DFT results

When AuCs5O2Te (P4/mmm, No. 123) (-0.75% uniaxial strain along [001]) is calculated with revTPSS, the strong-absorption edge at α = 10 × 10⁴ cm⁻¹ is 2.792 eV, the reflectance at 589 nm is 13.87 %, the refractive index at 589 nm is 2.185, the k (589 nm) is 0.053, the refractive index at 193 nm is 1.458 and the k (193 nm) is 0.983.
When ScLaOS2 (P4/nmm, No. 129) (on the lattice of LaScOSe2) is calculated with TASK, the strong-absorption edge at α = 10 × 10⁴ cm⁻¹ is 3.244 eV, the reflectance at 589 nm is 17.63 %, the refractive index at 589 nm is 2.447, the k (589 nm) is 0.010, the refractive index at 193 nm is 1.800 and the k (193 nm) is 0.857.
When InSbSSe2 (P3m1) is calculated with r2SCAN+D3(BJ), the strong-absorption edge at α = 10 × 10⁴ cm⁻¹ is 1.762 eV, the reflectance at 589 nm is 48.04 %, the refractive index at 589 nm is 4.628, the k (589 nm) is 1.988, the refractive index at 193 nm is 1.059 and the k (193 nm) is 1.637.
When NiSrH6 (R-3m, No. 166) is calculated with HSE, the strong-absorption edge at α = 10 × 10⁴ cm⁻¹ is 3.714 eV, the refractive index at 589 nm is 2.217, the k (589 nm) is 0.000, the refractive index at 193 nm is 1.648 and the k (193 nm) is 1.136.
We ran GGA-PBEsol on SrLi2GeSe4 (I-42m, No. 121) (at 0.5 GPa) and found that its strong-absorption edge at α = 10 × 10⁴ cm⁻¹ is 2.729 eV, its reflectance at 589 nm is 25.12 %, its refractive index at 589 nm is 3.010, its k (589 nm) is 0.025, its refractive index at 193 nm is 1.995 and its k (193 nm) is 2.054.
We ran HSE on Ca5B3O9F (Cm, No. 8) and found that its strong-absorption edge at α = 10 × 10⁴ cm⁻¹ is 7.901 eV, its reflectance at 589 nm is 5.890 %, its refractive index at 589 nm is 1.641, its k (589 nm) is 0.000, its refractive index at 193 nm is 1.852 and its k (193 nm) is 0.001.
We ran DFT-LDA on Mg3SSe2 (Immm) and found that its strong-absorption edge at α = 10 × 10⁴ cm⁻¹ is 3.668 eV, its reflectance at 589 nm is 23.02 %, its refractive index at 589 nm is 2.844, its k (589 nm) is 0.001, its refractive index at 193 nm is 2.275 and its k (193 nm) is 2.021.
When strontium metaborate (Cccm, No. 66) (on the lattice of CaB2O4) is calculated with r²SCAN, the strong-absorption edge at α = 10 × 10⁴ cm⁻¹ is 9.469 eV, the reflectance at 589 nm is 6.889 %, the refractive index at 589 nm is 1.712, the k (589 nm) is 0.000, the refractive index at 193 nm is 1.897 and the k (193 nm) is 0.023. In experiments on unstrained SrB2O4 (Pbcn), the refractive index is 1.66 (powder, at 589 nm, greatest principal value, grain immersion).
When SnMg8Si3O16 (Pm, No. 6) is calculated with mTASK, the strong-absorption edge at α = 10 × 10⁴ cm⁻¹ is 5.864 eV, the reflectance at 589 nm is 4.789 %, the refractive index at 589 nm is 1.560, the k (589 nm) is 0.000, the refractive index at 193 nm is 1.679 and the k (193 nm) is 0.311.
We ran r²SCAN on Zn3Hg3CdSe7 (R3m, No. 160) and found that its strong-absorption edge at α = 10 × 10⁴ cm⁻¹ is 2.115 eV, its reflectance at 589 nm is 26.14 %, its refractive index at 589 nm is 3.013, its k (589 nm) is 0.462, its refractive index at 193 nm is 1.774 and its k (193 nm) is 1.705.
When KNbO3 (Pm-3m) (+2% uniaxial strain along [001]) is calculated with rSCAN, the strong-absorption edge at α = 10 × 10⁴ cm⁻¹ is 2.778 eV, the reflectance at 589 nm is 20.40 %, the refractive index at 589 nm is 2.648, the k (589 nm) is 0.000, the refractive index at 193 nm is 1.505 and the k (193 nm) is 0.501. Measurements on unstrained KNbO3 (Amm2) find a refractive index of 2.33 (at 633 nm).
When Au2HgSiSe4 (Pmn21) is calculated with EV93, the strong-absorption edge at α = 10 × 10⁴ cm⁻¹ is 2.056 eV, the reflectance at 589 nm is 36.19 %, the refractive index at 589 nm is 3.927, the k (589 nm) is 0.582, the refractive index at 193 nm is 1.801 and the k (193 nm) is 1.771.
When LuYN2 (P-3m1, No. 164) (at 8 GPa) is calculated with MS1, the strong-absorption edge at α = 10 × 10⁴ cm⁻¹ is 1.073 eV, the reflectance at 589 nm is 26.39 %, the refractive index at 589 nm is 2.829, the refractive index at 193 nm is 2.456 and the k (193 nm) is 1.034.
We ran HSE06+D3 on Ge2O3H2 (R-3, No. 148) and found that its strong-absorption edge at α = 10 × 10⁴ cm⁻¹ is 6.931 eV, its reflectance at 589 nm is 5.269 %, its refractive index at 589 nm is 1.596, its k (589 nm) is 0.000, its refractive index at 193 nm is 1.900 and its k (193 nm) is 0.000.
When AlSc2CuO5 (P3m1, No. 156) is calculated with HSE, the strong-absorption edge at α = 10 × 10⁴ cm⁻¹ is 4.629 eV, the reflectance at 589 nm is 12.55 %, the refractive index at 589 nm is 2.090, the k (589 nm) is 0.105, the refractive index at 193 nm is 2.125 and the k (193 nm) is 0.412.
When HfAg3F7 (R3m, No. 160) is calculated with HSE, the strong-absorption edge at α = 10 × 10⁴ cm⁻¹ is 4.456 eV, the reflectance at 589 nm is 6.331 %, the refractive index at 589 nm is 1.672, the k (589 nm) is 0.000, the refractive index at 193 nm is 1.750 and the k (193 nm) is 0.117.